Simulation summary

## TiMo2ReS8 (P3m1)
PBE+D3(BJ) results
formation energy per atom: -0.93 eV/atom

## Ti₂W₃Cu (C2, monoclinic)
r²SCAN results
mean atomic volume: 15.5 A^3/atom

## PtSSe, ultrathin sheet, biaxially strained in plane by +0.8%
rev-vdW-DF2 results
strain energy: 1.585 meV per atom
mean normal membrane stress (tension positive): 0.809 N/m

## 1T-TaSe₂ (P3̄m1, trigonal), (0001) biaxial strain, ε = -2.25%
r²SCAN+rVV10 results
mean atomic volume: 21.6 A^3/atom
observed: unstrained TaSe2 (P63/mmc): volume = 21.75 Å³/atom (diffraction)